* WRuN2 in P3m1: r2SCAN+D3(BJ)-ATM volume 10.0 Å^3/atom
* SrTiPt2Ga2 in Imm2: PET-OMAD-S (machine-learned potential) volume 19.0 Å^3/atom
* hexagonal AlBN2 in P-6m2: rev-vdW-DF2 volume 11.4 Å^3/atom
* TiO2-II in Pbcn: optB88-vdW volume 10.4 Å^3/atom; vs experimental value: TiO2 (P42/mnm): volume = 10.40 Å³/atom (diffraction)
* delafossite AgAlO2 in R-3m: SevenNet-0 (machine-learned potential) volume 11.4 Å^3/atom; vs experimental value: AgAlO2 (P63/mmc): volume = 11.09 Å³/atom (diffraction)
* Ga3PAs2 in Cc, +2.25% biaxial strain in the (010) plane: GFN1-xTB (tight binding) volume 24.2 Å^3/atom
* trigonal YLaO3 in P3m1: LDA volume 14.3 Å^3/atom
* β-MgCl2 in P-3m1: LDA volume 20.8 Å^3/atom; vs experimental value: volume = 22.68 Å³/atom (diffraction)
* monoclinic ordered In0.2Ga0.4Al0.4As in Cm, +2% uniaxial strain along [010]: PBE volume 25.0 Å^3/atom
* Hg6S2SeTe3 in Cm: MACE-MPA-0+D3(BJ) (machine-learned potential) volume 31.1 Å^3/atom
* Pt2Al3 in P-3m1: PBEsol volume 15.9 Å^3/atom
* orthorhombic ZrLaNO2 in Pmma: r2SCAN volume 14.4 Å^3/atom
* Mo3ReS8 in Pmm2, -1.6% biaxial strain in the (010) plane: r2SCAN+D3(BJ) volume 17.4 Å^3/atom
* umangite (Cu3Se2): r2SCAN volume 17.3 Å^3/atom; vs experimental value: volume = 17.54 Å³/atom (diffraction)
* monoclinic ordered Rb0.5K0.5Au3S2 in Cm, -1.5% uniaxial strain along [001]: PBE volume 29.0 Å^3/atom
* Mn3Fe2O5 in R-3m: MACE-MPA-0 (machine-learned potential) volume 11.4 Å^3/atom